First-principles data

EuTiO3 (Pm-3m) | LDA | average volume per atom 11.3 Å^3/atom; vs measured: volume = 11.91 Å³/atom (diffraction)